## KScO₂ in R3̄m, #166
PET-OMAD-S (machine-learned potential) results
Voigt–Reuss–Hill shear modulus: 63.94 GPa
VRH-averaged elastic modulus E: 158.7 GPa
elastic stiffness coefficient c11: 220.8 GPa
elastic stiffness coefficient c12: 62.23 GPa
elastic stiffness coefficient c13: 40.32 GPa
elastic stiffness coefficient c33: 194.7 GPa

## LaSi₂Ge₂ in P3̄m1, #164
DFT-PBEsol results
resistivity–mean free path product in the basal plane: 10.50 10⁻¹⁶ Ω m²
ρλ along the c-axis: 14.12 10⁻¹⁶ Ω m²
isotropic Poisson ratio (VRH): 0.311
polycrystalline longitudinal elastic wave velocity v_l: 4.704 km/s
speed of sound (shear waves, polycrystal): 2.466 km/s
elastic-constant Debye temperature T_D: 297.4 K

## zinc blende BP in F4̄3m, #216, under 10 GPa
PBE+rVV10L results
volume per atom: 11.1 Å³/atom
measured: BP (F-43m) at ambient pressure: volume 11.77 Å³/atom (diffraction)

## B2 TaMo
SCAN results
formation energy per atom: -0.21 eV per atom